Calculated properties

| formula | space group | system | theory | remark | result | measured |
|---|---|---|---|---|---|---|
| ZrTa3Nb4 | P4/mmm, no. 123 | Zr-site Hf, 1 in 4 | DFT-PBEsol | - | ΔE_sub 0.0 eV | - |
| Ga4P3Sb | I-42m, no. 121 | neutral Sb vacancy, 32-atom cell | DFT-PBEsol | - | calculated largest spacing between adjacent energy levels near the Fermi level 0.246 eV; calculated highest occupied to lowest unoccupied eigenvalue gap 0.000 eV | - |
| AgMnSnSe4 | Imma, no. 74 | Ag-site Ni, 1 in 4 | DFT-PBEsol | doubtful | lattice parameter a 7.462 angstrom; lattice parameter b 7.729 angstrom; length of lattice vector c 10.84 angstrom; mean dopant-site bond length (CN = 4) 2.349 angstrom; change in cell volume per atom -2.411 % | - |
| Ga2Al3As2Sb3 | R3m | (11-20) surface, 8.4 Å film | DFT-PBEsol | - | calculated energy gap 0.7 eV | - |
| Ge6SSe3Te2 | P3m1, no. 156 | neutral S on the Se site (site 2 of 3), 36-atom cell | DFT (r2SCAN) | - | calculated largest spacing between adjacent energy levels near the Fermi level 0.532 eV; calculated highest occupied to lowest unoccupied eigenvalue gap 0.532 eV | - |
| Mg3Ir2PtIn3 | P-62m | neutral Mg vacancy, 27-atom cell, from the pure elements | DFT (r2SCAN) | - | energy of formation 1.6 eV | - |
| ScHfRhCo | F-43m, no. 216 | (1 1 0) surface, 4.5 Å film | HISS | - | magnetic moment per atom 0.2 Bohr magnetons per atom | - |
| MgNb2S4 | Pnnm, no. 58 | (1 0 0) surface, 5.7 Å film | HISS | - | IP 4.5 eV | - |
| Na2TlAs | P21/m | - | DFT (r2SCAN) | - | calculated lowest direct bandgap 0.572 eV | - |
| Hf2TiV2S10 | P-3m1, no. 164 | neutral S vacancy (site 2 of 5), 45-atom cell | r2SCAN+rVV10 | - | average outward breathing displacement of the defect's nearest neighbours 0.327 angstrom; max. displacement of host atoms 0.348 angstrom | - |
| thortveitite-type manganese(II) pyroarsenate | - | - | DFT-PBEsol | not the ground state | cell volume per atom 12 Å3/atom | volume = 12.57 Å³/atom (295 K, diffraction) |
| Hf3Te2 | I4/mmm, no. 139 | - | r2SCAN+rVV10 | - | near-Fermi-level density of states (DOS, window half-width ≈ 0.4 eV) 0.500 states/eV per atom | - |